Calculated properties

1. rhombohedral Al₅As₄Sb (R3m): HSEsol theoretical VBM–CBM gap 1.1 eV
2. monoclinic Mg₃ZnSi₄O₁₂ (C2): PBEsol aggregate shear-wave velocity V_S 3.458 km/s, Debye temperature (elastic) 480.4 K
3. hexagonal RbYS₂ (P6₃/mmc): r2SCAN-L V/N 27 A^3/atom; vs expt.: RbYS2 (R-3m): volume 26.95 Å³/atom (302 K, diffraction)
4. monoclinic Cd₂Sn₂PAs₃ (C2): SOGGA (remark: without LO-TO splitting) highest-frequency Γ mode without LO–TO splitting 319 1/cm
5. TaSn (P213): r2SCAN density 12.48 g/cc, nearest-neighbor distance averaged over all atoms 2.753 Å, lattice parameter along the a axis 5.423 Å, mean bond length between the Sn site and its 13 nearest neighbours 3.113 Å
6. Al2Ga2N2AsSb (Pmm2): PET-MAD-S 1.6 (machine-learned potential) V/N 18 A^3/atom
7. L12 Pt₃Ag, +1.6% biaxial strain in the (001) plane: PBEsol+SOC electronic density of states near the Fermi level (within about 0.2 eV) 1.010 states/eV per atom, avg. Fermi velocity v_F 3.498 10⁵ m/s
8. triclinic BaAg₂GeSSe₃ (P1), +2% uniaxial strain along [100]: r2SCAN E_strain 1.271 meV atom⁻¹, uniaxial tensile stress (negative in compression) 0.783 GPa
9. MgCdS2 (I-42d): PBEsol shear modulus (VRH average) 17.68 GPa, isotropic Young's modulus in the Voigt–Reuss–Hill (VRH) scheme 48.25 GPa, C11 71.84 GPa, C12 52.88 GPa, C13 53.06 GPa
10. SnPb2ZnSeTe3 (Pm): HSE06 heat of formation -0.4 eV/atom
11. scheelite-type BaMoO4 (I41/a), +0.8% uniaxial strain along [100]: PBEsol V/N 16 A^3/atom; vs expt.: unstrained BaMoO4 (I41/a): volume 16.67 Å³/atom (298 K, diffraction)
12. rhombohedral BeCd₂Zn₅Se₈ (R3m): OFR2 (remark: doubtful: it includes the strain energy of another functional's geometry) heat of formation -0.7 eV/atom
13. Ca4AlCo3O10 (Cm): HSE06 net spin moment 0.4 μB per atom
14. monoclinic AlB₃N₄ (Cm), +1.6% uniaxial strain along [100]: r2SCAN+rVV10 E_strain 1.179 meV atom⁻¹, uniaxial tensile stress (negative in compression) 3.200 GPa
15. rhombohedral RbOsF₆ (R-3m): vdW-DF-C09 lowest q = 0 optical phonon frequency ν_opt (minus sign if imaginary) -48.09 1/cm
16. monoclinic NaLiZrSe₃ (C2/m), -0.8% biaxial strain in the (001) plane: HSE06 lattice parameter along the a axis 6.805 Å, b lattice parameter 11.58 Å, lattice parameter c 7.088 Å, density 4.473 g/cc, nearest-neighbor distance averaged over all atoms 2.730 Å, smallest first-neighbour distance of selenium 2.680 Å
17. orthorhombic Ag₄Zn (Immm): LDA V/N 16 A^3/atom
18. monoclinic PtAu₅ (C2/m), at 4 GPa: HSE06 theoretical VBM–CBM gap 0.0 eV
19. cubic Be₂Si (Fm-3m): vdW-DF2 V/N 13 A^3/atom
20. orthorhombic Ca₂RhNiZn (Imm2), at 9 GPa: r2SCAN V/N 18 A^3/atom
21. orthorhombic Fe₆Ga₃AlV₂ (Immm): PBEsol bulk modulus 229 GPa
22. monoclinic SrCaSn₄Se₆ (C2/m): HSE03 (remark: doubtful: the cells may differ in a second way, such as a distortion that only some of them made, so their differences needn't come from the stated change) theoretical VBM–CBM gap 0.9 eV
23. orthorhombic MgCd₃F₈ (Immm): TPSSh theoretical VBM–CBM gap 4.8 eV
24. KPH2 (Imm2): evGW0@r2SCAN theoretical lowest direct band-gap energy E_dir 4.502 eV